Calculated properties

wolframite-type ScNbO₄, Hf_Sc, 1 in 4 by RS-DDH → calculated largest gap near EF 3.826 eV, calculated highest occupied to lowest unoccupied eigenvalue gap 1.135 eV, total spin moment ms of the cell 1 μ_B, maximum site-projected spin moment 0.515 μ_B [experimental value: undoped ScNbO4 (monoclinic wolframite-type, P2/c): band gap 4.8 eV (powder, UV-vis diffuse reflectance)]
Zr₄NiSi₄ (C2/m, No. 12), V_Si (q = 0) (9-fold site), 27-atom cell, from the pure elements by DFT-LDA (remark: doubtful: it includes the strain energy of another functional's geometry) → defect formation energy 3.44 eV
(100) CoAl₃ surface (P4₂/mnm, No. 136), 6.2 Å film by DFT (PBEsol) → N(E) within ~0.2 eV of EF 0.689 states/eV per atom
AgInHfS3 (Cmcm), (110) surface, 7.0 Å film by DFT (PBEsol) → VBM depth below vacuum 4.95 eV
ZrSnO₄ (I4₁/a, No. 88) by DFT (PBEsol) → atomic volume 11.4 A^3/atom
VSe2 (Cmce) by DFT-LDA → net spin moment 0.28 μ_B/atom
ordered YSc₀.₅Al₀.₅N₂ (I4̄, No. 82) by DFT (PBEsol) → static dielectric constant 12.3
MnAgZn (P4/nmm, No. 129), Cᵢ (q = 0), 24-atom cell by DFT (PBEsol) (remark: doubtful) → N(E) within ~0.4 eV of EF 0.489 states/eV per atom, spin polarization near the Fermi level 4.61 %, total spin moment ms of the cell 0.913 μ_B, maximum site-projected spin moment 1.468 μ_B
Hf2MoZn2 (Cmmm), (100) surface, 5.4 Å film by r2SCAN meta-GGA → N(E) within ~0.2 eV of EF 0.915 states/eV per atom
Y₂Zn₅Si (P2₁/m, No. 11), Al_Zn (3-fold site), 1 in 20 by DFT-LDA → N(E) within ~0.4 eV of EF 0.346 states/eV per atom
Cs2RuCl6 (Fm-3m), (110) surface, 10.7 Å film by HISS → net spin moment 0.22 μ_B/atom
Zr₂FePd (P4/mmm, No. 123) by r2SCAN-L → net spin moment 0.20 μ_B/atom